{"compound": "Hf2SiGeO8", "space_group": "I-4m2", "method": "LDA", "average volume per atom [Å3/atom]": 10.9}
{"compound": "rhombohedral NaGdSe2", "space_group": "R-3m, #166", "system": "-2.4% biaxial strain in the (0001) plane", "method": "PBEsol0", "net magnetization [Bohr magnetons per atom]": 1.75}
{"compound": "monoclinic ScHfGe4", "space_group": "Pm, #6", "method": "PBEsol", "calculated energy band gap [eV]": 0.00}
{"compound": "HgTe", "space_group": "F-43m", "system": "-4.5% biaxial strain in the (001) plane", "method": "PBEsol", "average volume per atom [Å3/atom]": 33.4, "lab value": "unstrained HgTe (F-43m): volume = 34.01 Å³/atom (diffraction)"}
{"compound": "orthorhombic BaSrAl4S4Se4", "space_group": "C222, #21", "method": "r2SCAN+rVV10", "remark": "doubtful: it includes the strain energy of another functional's geometry", "enthalpy of mixing ΔH_mix from the Cccm end members BaAl2S2Se2 and SrAl2S2Se2 [meV per atom]": 2.552}
{"compound": "monoclinic Ta2SiGe3", "space_group": "Cm, #8", "method": "PET-OMAD-S (machine-learned potential)", "lowest zone-center optical phonon frequency (negative if imaginary) [cm⁻¹]": 122.2}
{"compound": "1T-niobium ditelluride", "space_group": "P-3m1, #164", "system": "at 0.5 GPa", "method": "BEEF-vdW", "density of electronic states g(E) within roughly 0.2 eV on either side of the Fermi level [states/eV per atom]": 0.707, "average Fermi velocity [10⁵ m/s]": 4.138}
{"compound": "trigonal LaScPt2Ge2", "space_group": "P-3m1, #164", "method": "r2SCAN", "average volume per atom [Å3/atom]": 19.9}
{"compound": "hexagonal RbTaSe2", "space_group": "P-6m2, #187", "method": "SCAN", "calculated minimum direct band gap [eV]": 1.016}
{"compound": "cubic VAg3", "space_group": "Pm-3m, #221", "method": "r2SCAN", "net magnetization [Bohr magnetons per atom]": 0.94}
{"compound": "tetragonal RbNaTe", "space_group": "P4/nmm, #129", "method": "r2SCAN", "average κ_L at 300 K [W/m-K]": 1.468, "lattice contribution to the thermal conductivity normal to the c axis at 300 K [W/m-K]": 1.674, "lattice contribution to the c-axis thermal conductivity at 300 K [W/m-K]": 1.056, "κ_l,avg (300 K, no isotope scattering) [W/m-K]": 1.481}
{"compound": "orthorhombic AuPd", "space_group": "Pmmn, #59", "method": "LAK", "remark": "doubtful: the average over energy may be far from the value at the Fermi level itself, and can even change the other way", "density of electronic states g(E) within roughly 0.2 eV on either side of the Fermi level [states/eV per atom]": 0.714, "average Fermi velocity [10⁵ m/s]": 3.719}
{"compound": "tetragonal Sr3CaF8", "space_group": "I4/mmm, #139", "method": "SevenNet-0 (machine-learned potential)", "average volume per atom [Å3/atom]": 16.1}
{"compound": "rhombohedral LaRhH6", "space_group": "R-3m, #166", "method": "HSE06", "calculated minimum direct band gap [eV]": 3.272}
{"compound": "tetragonal InB4P3As2", "space_group": "I-4m2, #119", "method": "r2SCAN", "formation energy [eV/atom]": -0.19}
{"compound": "orthorhombic InGaAl2N4", "space_group": "Pmm2, #25", "method": "PET-OMat-S (machine-learned potential)", "formation energy [eV/atom]": -0.80}